{"formula": "Ti3Zn2Ga", "sg": "Cmmm", "xc": "GGA-PBEsol", "electronic density of states near the Fermi level (within about 0.2 eV) [states/eV per atom]": 0.923, "Hill-averaged shear modulus GH [GPa]": 53.80, "polycrystalline Young's modulus (Hill) [GPa]": 141.3, "Poisson's ratio νH in the Hill approximation": 0.313, "isotropic aggregate VP [km s⁻¹]": 5.560, "transverse sound velocity vt of the polycrystalline aggregate [km s⁻¹]": 2.902}
{"formula": "In2GeSTe2", "sg": "I4mm", "case": "point defect As_{S}, 1 out of 5", "xc": "GGA-PBEsol", "lattice parameter along the a axis [angstrom]": 4.181, "lattice parameter c [angstrom]": 17.74, "average distance from the impurity site to the 6 nearest atoms [angstrom]": 2.842, "relative change in volume per atom [%]": 0.399}
{"formula": "Co2AgAl(11-20)", "sg": "P-6m2", "case": "t_film = 6.7 Å", "xc": "r²SCAN", "net spin moment [μB per atom]": 0.9}
{"formula": "Ag3GaAl2", "sg": "Pmmn", "case": "neutral H interstitial, 24-atom cell", "xc": "GGA-PBEsol", "electronic density of states near the Fermi level (within about 0.4 eV) [states/eV per atom]": 0.230}
{"formula": "Fr4OCl2", "case": "(100) film, about 14 Å thick (on the ordered crystal's own axes)", "xc": "GGA-PBEsol", "lattice parameter along the a axis [angstrom]": 5.810, "b-axis length [angstrom]": 17.49, "average nearest-neighbour interatomic distance [angstrom]": 3.035, "out-of-plane distance between the outermost atoms [angstrom]": 12.26}
{"formula": "TaPt2", "sg": "I4/mmm", "case": "(001) surface, 8.4 Å film", "xc": "r²SCAN", "surface energy γ [J/m2]": 2.5}
{"formula": "NbB", "sg": "I41/amd", "xc": "r²SCAN", "cell volume per atom [Å³/atom]": 11, "experimental value": "NbB (Cmcm): volume = 11.39 Å³/atom (diffraction)"}
{"formula": "Ga2Al3As2Sb3", "sg": "R3m", "case": "In substituting for Al (next to 3 As and 1 Sb), 1 in 12", "xc": "HISS", "computed largest gap near EF [eV]": 0.737, "computed energy gap between occupied and unoccupied states [eV]": 0.737}
{"formula": "BaAg2SiS3Se", "sg": "Cm", "xc": "HSE", "computed largest gap near EF [eV]": 1.846, "computed energy gap between occupied and unoccupied states [eV]": 1.846}
{"formula": "ordered Hg0.5Zn0.5S0.75Se0.25", "sg": "Cm", "case": "point defect Bi_{Se}, 1 out of 4", "xc": "GGA-PBEsol", "remark": "doubtful", "total spin moment per cell [Bohr magnetons]": 0.185, "maximum spin magnetic moment on a single atom [Bohr magnetons]": 0.038}
{"formula": "ZrO2(010)", "sg": "C2/m", "case": "t_film = 7.4 Å", "xc": "DFT-LDA", "computed VBM–CBM gap [eV]": 3.5, "experimental value": "bulk ZrO2 (phase not stated): band gap = 5.6 eV (nominal reported gap)"}
{"formula": "Ir8Al7Co", "sg": "Cmmm", "case": "middle impurity pair", "xc": "HSE", "electronic density of states near the Fermi level (within about 0.4 eV) [states/eV per atom]": 0.089, "spin polarization around the Fermi energy [%]": 8.63, "total spin moment per cell [Bohr magnetons]": 5.513, "maximum spin magnetic moment on a single atom [Bohr magnetons]": 2.372}
{"formula": "Ni3Au2CuSn6(10-10)", "sg": "P-3m1", "case": "t_film = 10.6 Å", "xc": "HSE", "computed VBM–CBM gap [eV]": 0.0}
{"formula": "Hf2AgAuCu8", "sg": "P-4m2", "xc": "GAM", "electronic density of states near the Fermi level (within about 0.4 eV) [states/eV per atom]": 0.410}
{"formula": "zinc-blende AlP", "case": "point defect Br_{P}, dopant: Br, 6.25%", "xc": "r2SCAN+D3(BJ)", "computed largest gap near EF [eV]": 1.401, "computed energy gap between occupied and unoccupied states [eV]": 0.000, "experimental value": "undoped AlP (F-43m): band gap = 2.45 eV (300 K, indirect)"}
{"formula": "VW8Mo4(10-11)", "sg": "R-3m", "case": "t_film = 11.4 Å", "xc": "GGA-PBEsol", "electronic density of states near the Fermi level (within about 0.2 eV) [states/eV per atom]": 0.728}
{"formula": "CaGeO3", "sg": "R-3", "case": "neutral point defect Vac_{Ge}, relative to the pure elements, supercell of 40 atoms", "xc": "LAK", "remark": "doubtful: it includes the strain energy of another functional's geometry", "E_f [eV]": 11.2}
{"formula": "Ba2BiI", "sg": "R-3m", "xc": "r²SCAN", "computed direct band gap [eV]": 1.267}
{"formula": "Rh8Cu", "sg": "I4/mmm", "case": "(100) surface, 8.0 Å film", "xc": "r2SCAN+D3(BJ)", "electronic density of states near the Fermi level (within about 0.2 eV) [states/eV per atom]": 1.587}
{"formula": "ordered Hf0.5Ti0.5SSe", "sg": "P2/m", "xc": "DFT-LDA", "remark": "doubtful: the average over energy may be far from the value at the Fermi level itself, and can even change the other way", "electronic density of states near the Fermi level (within about 0.4 eV) [states/eV per atom]": 0.235}
{"formula": "Ca3HfSn2N6", "sg": "C2/m", "xc": "r²SCAN", "cell volume per atom [Å³/atom]": 13}
{"formula": "FeGe2", "sg": "I4/mcm", "xc": "HSE", "remark": "doubtful: it includes the strain energy of another functional's geometry", "E_f [eV atom⁻¹]": 0.1}
{"formula": "Sr2Ca2Pt2Pd", "sg": "R3m", "xc": "PET-OMat-S (machine-learned potential)", "E_f [eV atom⁻¹]": -0.7}
{"formula": "Co2Al5", "sg": "P63/mmc", "case": "vanadium on the aluminum site (next to 6 Al and 6 Co), 1 out of 20", "xc": "GGA-PBEsol", "energy of substitution [eV]": 0.6}